Simulation summary

CrFeMn2Sc2 (space group C2/m)
functional: MACE-MPA-0 (machine-learned potential)
remark: without LO-TO splitting
highest optical phonon frequency at Γ: 300 cm^-1

PdPtNi2 (space group P4/mmm), on the lattice of FePtNi2
functional: DFT (r2SCAN)
nearest-neighbor distance averaged over all atoms: 2.588 Å
average nearest-neighbor distance at the 12-coordinate Pd site: 2.588 Å

AsCaPd (space group P-6m2)
functional: DFT-PBEsol
in-plane ρ0 × λ (⊥ c): 12.01 10⁻¹⁶ Ω m²
ρλ product along [001]: 17.31 10⁻¹⁶ Ω m²

O2Pb (space group I4_1/amd), (100)-plane biaxial strain: -1.5%
functional: PET-MAD-S 1.6 (machine-learned potential)
strain energy Es: 4.688 meV per atom
average of the two in-plane principal stresses (tension taken as positive): -3.280 GPa

MgZn2Se3 (space group Pmn21), on the lattice of MgZn2S3
functional: r²SCAN+D4
calculated Eg (direct): 2.870 eV

ordered Ta0.75Nb0.25N (space group P-6m2)
functional: rev-vdW-DF2
enthalpy of formation: -1.33 eV per atom

33R-CSi, (0001)-plane biaxial strain: +3%
functional: PET-OMat-S (machine-learned potential)
strain energy Es: 31.06 meV per atom
average of the two in-plane principal stresses (tension taken as positive): 14.83 GPa

MoPd3 (space group P6_3/mmc)
functional: PET-OMAD-S (machine-learned potential)
K0: 224 GPa

Au2V5Zr (space group P-4m2)
functional: DFT-PBEsol
aggregate compressional wave velocity VP: 5.141 km s⁻¹
aggregate shear-wave velocity VS: 2.538 km s⁻¹
Debye temperature derived from elastic moduli: 344.0 K

AlRhF6 (space group R-3), +3% uniaxial strain along [1-100]
functional: DFT (LDA)
calculated Eg: 1.62 eV

Al3Co2 (space group P-3m1)
functional: EAM (force field)
second-order elastic constant C44: 27.24 GPa
νH: 0.385
aggregate compressional wave velocity VP: 5.389 km s⁻¹
aggregate shear-wave velocity VS: 2.327 km s⁻¹
Debye temperature derived from elastic moduli: 314.0 K

HI2Tl (space group C2/c)
functional: rVV10
K0: 14 GPa

tetragonal Heusler FeRh2Sb
functional: hybrid DFT (HSE06)
remark: without LO-TO splitting
highest optical phonon frequency at Γ: 228 cm^-1

AlGa6N8Sc (space group P-42m)
functional: PET-OMAD-S (machine-learned potential)
softest optical mode frequency at q = 0 (negative if unstable): 132.1 cm^-1
mean phonon thermal conductivity κph at a temperature of 300 K: 66.92 W/mK
κL (⊥ c, 300 K): 71.42 W/mK
lattice thermal conductivity κL along c at room temperature: 57.92 W/mK
average lattice thermal conductivity of the isotopically pure crystal at room temperature: 70.97 W/mK

SnZn3SSe3 (space group Pmm2)
functional: SCAN0
calculated Eg: 1.77 eV

AlO7ScSi2 (space group C2)
functional: SG4
direction-averaged optical dielectric constant: 3.410
mean long-wavelength refractive index: 1.847

AlIn2N3 (space group I-4m2), under biaxial strain of +1.5% in the (001) plane, other dimensions fixed
functional: PET-OMat-S (machine-learned potential)
strain energy Es: 5.854 meV per atom
average of the two in-plane principal stresses (tension taken as positive): 4.318 GPa

AsIn4PSb2 (space group Cm), under +1.2% shear between [010] and [100]
functional: PET-OMat-S (machine-learned potential)
remark: without LO-TO splitting
highest optical phonon frequency at Γ: 281 cm^-1

At2GdH (space group P6_3/mmc), in the LuHAt2 lattice
functional: HSE06+D3(BJ)
largest on-site spin moment: 6.912 Bohr magnetons

Al6AsP2Sb3 (space group P3m1)
functional: r²SCAN+rVV10
me*: 0.37 m_0

CHfTa (space group P-1)
functional: DFT-PBEsol
ρ: 14.02 g/cm3
mean interatomic distance between hafnium and its 3 nearest neighbouring atoms: 2.275 Å

GaGeNi2 (space group P6_3/mmc)
functional: HISS
calculated Eg: 0.00 eV

rock-salt CZr (space group Fm-3m), (110)-plane biaxial strain: +3%
functional: DFT (r2SCAN)
density of states within about 0.2 eV of the Fermi energy: 0.135 states/eV per atom
strain energy Es: 35.67 meV per atom
average of the two in-plane principal stresses (tension taken as positive): 13.84 GPa

MoCo2B2 (space group I4/mmm), on the lattice of NbCo2B2
functional: DFT-PBEsol
calculated Eg: 0.00 eV

Br4HgNa2 (space group Cmmm)
functional: DFT (r2SCAN)
calculated Eg: 2.34 eV

ordered Zn0.5Hg0.5Se (space group Cmmm)
functional: PET-MAD-S 1.6 (machine-learned potential)
mean atomic volume: 27.5 Å^3/atom

W2Ru3Al3 (space group P-6m2)
functional: hybrid DFT (HSE06)
calculated Eg: 0.00 eV

RbGaBiH (space group P3m1)
functional: DFT (r2SCAN)
mean atomic volume: 27.8 Å^3/atom

C3Si2Ti (space group P3m1), at 15 GPa
functional: DFT (r2SCAN)
lattice constant a: 3.084 Å
lattice constant c: 15.34 Å
ρ: 3.682 g/cm3
nearest-neighbor distance averaged over all atoms: 1.877 Å
shortest center-to-vertex distance in the Si coordination polyhedron: 1.822 Å
longest Si–X distance (X = first-shell neighbor): 1.878 Å

Ca3GeSn2Te6 (space group P1)
functional: AM05
remark: doubtful
me*: 0.17 m_0

CdGa2O4 spinel
functional: hybrid DFT (HSE06)
calculated Eg (direct): 3.504 eV
observed: band gap = 3.5 eV (powder, diffuse reflectance)

F6HfMn (space group R-3)
functional: DFT-PBEsol
mean atomic volume: 17.1 Å^3/atom